NdTlMo2O8 (P4/nnc): theory against experiment

Lattice constant c
- experiment: 9.519 Å (single crystal, 295 K, single-crystal X-ray diffraction)
- calculated, GGA-PBEsol: 9.5 Å

Lattice constant a
- experiment: 6.3 Å (single crystal, 295 K, single-crystal X-ray diffraction)
- calculated, GGA-PBEsol: 6.25 Å